## elpasolite Rb2NaCrF6
PBE results
density: 3.809 g/cm³
mean distance to the nearest neighbour: 2.201 Å
lattice constant a: 8.562 Å
mean distance from the Na site to its 6 nearest neighbours: 2.338 Å
experiment: a = 8.418 Å (cubic elpasolite)

## 2H-CuInO2 (P63/mmc)
PBEsol results
remark: doubtful
hole mass (harmonic mean over directions): 2.610 m_e

## Ni3Cu5 (Cm), +2.25% biaxial strain in the (001) plane, other dimensions held
PBEsol results
mean distance to the nearest neighbour: 2.476 Å
shortest distance from Cu to its first shell of neighbours: 2.480 Å
longest distance from Cu to its first shell of neighbours: 2.573 Å

## Mg2TlGaI8 (Cmmm)
PBEsol results
density: 5.049 g/cm³
mean distance to the nearest neighbour: 2.899 Å
lattice constant a: 9.687 Å
lattice constant b: 10.03 Å
lattice constant c: 9.062 Å
mean distance from the Ga site to its 6 nearest neighbours: 2.854 Å

## TiN (Fm-3m), on the lattice of VN
r2SCAN+rVV10 results
density of states within about 0.2 eV of the Fermi level: 0.358 states/eV per atom
mean Fermi velocity: 8.066 10⁵ m/s

## Fe2CoNi (I4/mmm)
MACE-MPA-0 (machine-learned potential) results
lowest optical phonon at the zone centre (negative if imaginary): 142.6 cm⁻¹

## Ta2O5 (Pbam), (010) biaxial strain, ε = -1.2%
LDA results
lattice constant a: 5.571 Å
lattice constant b: 11.79 Å
lattice constant c: 3.491 Å
density: 6.403 g/cm³
mean distance to the nearest neighbour: 1.857 Å
shortest distance from Ta to its first shell of neighbours: 1.818 Å
experiment: unstrained Ta2O5 (phase not stated): density 7.8 g/cm³

## AlW (P3m1)
PBEsol results
density of states within about 0.2 eV of the Fermi level: 0.694 states/eV per atom

## NiAl3 (C2/m)
r²SCAN results
remark: doubtful: it includes the strain energy of another functional's geometry
energy of formation: -0.23 eV/atom
experiment: NiAl3 (orthorhombic, Pnma): formation enthalpy -36 kcal/mol, or -0.39 eV/atom (298 K)

## ordered Cd0.5Zn0.5Te (P-4m2), +1.6% [001] uniaxial strain, lateral dimensions fixed
PBE results
remark: doubtful
mean electronic relative permittivity: 9.922
long-wavelength refractive index (mean over directions): 3.150

## alpha-Si3N4 (P31c), +1.5% biaxial strain in the (11-20) plane
PBEsol results
computed smallest direct gap: 4.637 eV
experiment: unstrained Si3N4 (P31c): optical gap 5.6 eV (powder, diffuse reflectance edge)

## Y2FeCo3B4 (C222)
PBEsol results
lattice constant a: 5.016 Å
lattice constant b: 9.182 Å
lattice constant c: 5.016 Å
density: 6.522 g/cm³
mean distance to the nearest neighbour: 2.152 Å
shortest distance from B to its first shell of neighbours: 1.965 Å

## LuAlO3 (C2/m)
RPBE results
remark: doubtful: it includes the strain energy of another functional's geometry
energy of formation: -2.94 eV/atom

## ordered AlSe0.5S0.5 (Pmn21), uniaxial strain ε = +0.5% along [001]
PBE results
volume: 25.5 Å³/atom

## ordered Hf0.25Zr0.75O2 (P-4m2), (001) biaxial strain, ε = -0.8%
HSE06 results
computed band gap: 5.88 eV

## Zn2InAlO5 (P63/mmc), -1% biaxial strain in the (0001) plane
r2SCAN+rVV10 results
volume: 11.1 Å³/atom

## Hg2PI (P3m1)
PBE+D3(BJ) results
lowest optical phonon at the zone centre (negative if imaginary): 21.85 cm⁻¹

## NbW3CN3 (P3m1)
r²SCAN results
remark: doubtful: it includes the strain energy of another functional's geometry
energy of formation: -0.43 eV/atom

## PdNiGe2 (P21/m)
PET-OMat-S (machine-learned potential) results
volume: 15.2 Å³/atom

## MoTi3Nb2N6 (P4/mmm)
r²SCAN results
energy of formation: -1.39 eV/atom

## tetragonal perovskite BaTiO3, in the PbTiO3 lattice
PET-MAD-S 1.6 (machine-learned potential) results
remark: without LO-TO splitting
top optical phonon: 627 cm-1
experiment: unstrained BaTiO3 (P4mm): highest zone-centre phonon 515 cm⁻¹ (single crystal, Raman)

## ordered In0.4Al0.6P0.4As0.6 (Imm2), in the Ga2Al3P2As3 lattice
revPBE+D3(BJ) results
computed band gap: 1.36 eV

## BiSc3O6 (R3)
r2SCANh results
computed smallest direct gap: 4.104 eV

## Hf4ZrW3C8 (Cm), (001) biaxial strain, ε = +1.2%
SevenNet-0 (machine-learned potential) results
energy relative to the unstrained cell: 3.259 meV/atom
mean in-plane stress, positive in tension: 3.648 GPa

## ordered Ta0.5Nb0.5Ru (P4/mmm)
PBEsol results
remark: doubtful
mean Fermi velocity: 3.848 10⁵ m/s

## ordered Sc0.5In0.5N (P4/mmm)
PBEsol results
remark: doubtful
hole mass (harmonic mean over directions): 0.511 m_e

## ordered CdTe0.25Se0.25S0.5 (Cm)
r²SCAN results
mean electron mass: 0.12 m_e

## MoSeTe, 2D slab, uniaxial Δa/a0 = +1.5%, with a the shortest lattice vector
PET-OMAD-S (machine-learned potential) results
energy relative to the unstrained cell: 2.092 meV/atom
uniaxial stress, positive in tension: 1.356 N/m

## ordered Ta0.5Nb0.5C (P-6m2), (10-10) biaxial strain, ε = +2.25%
PET-OMat-S (machine-learned potential) results
volume: 12.0 Å³/atom

## SnGeS2TeSe, sheet, +2% uniaxial strain in its plane, at right angles to a shortest lattice vector
PBE results
transverse strain in the plane: -0.606 %

## rock-salt LaP (Fm-3m), (001) biaxial strain, ε = +1.2%
PBE results
energy relative to the unstrained cell: 4.299 meV/atom
mean in-plane stress, positive in tension: 2.022 GPa

## Ba2TiPbO6 (P4/mmm)
PBE results
density of states within about 0.2 eV of the Fermi level: 0.031 states/eV per atom